Benchmark for CaAuGe (Pnma)

### Volume
| source | value | notes |
|---|---|---|
| DFT (r2SCAN) | 21.01 Å³/atom | calculated |
| expt. | 20.76 Å³/atom | diffraction |